First-principles data

Formula & Space group & Functional & Volume [Å³ per atom] & observed \\
\hline
half-Heusler ScAuSn & F-43m & r²SCAN & 22.5 & volume 22.04 Å³/atom (diffraction) \\
intermetallic Hf2Al & #140 & PBEsol & 19.8 & - \\
zirconium silicide Zr3Si2 & #127 & r2SCAN+rVV10 & 18.6 & - \\
AlInAuCuSe4 & #82 & HSE06+D3 & 23.5 & - \\
lead tin oxide Pb15SnO16 & #8 & HSE06+D3 & 18.4 & - \\
Sc8OsAu2 & C2/m & r²SCAN & 21.1 & - \\
Ti2Ga & P63/mmc & revTPSS & 15.7 & volume 16.15 Å³/atom (diffraction) \\
Cu4Hg8PtGa3S16 & I-4 & r²SCAN & 22.0 & - \\
cobalt iron titanium sulfide CoFeTi4S8 & #2 & r²SCAN & 16.7 & - \\
stannite-type InZn2CuSe4 & - & r²SCAN & 23.6 & - \\
Nb & Pm-3n & r²SCAN & 18.5 & Nb (Im-3m): volume 18.07 Å³/atom (diffraction) \\
nickel silicide Ni2Si3 & #62 & r²SCAN & 12.9 & - \\
TlIn2GaTe4 & I222 & r2SCAN+rVV10 & 31.4 & - \\
magnesium zinc selenide MgZn2Se3 & #9 & HSE06 & 24.2 & - \\
intermetallic YPd2Al3 & #191 & r²SCAN & 17.4 & - \\
lithium nickel borate & #15 & r2SCAN+U & 9.3 & - \\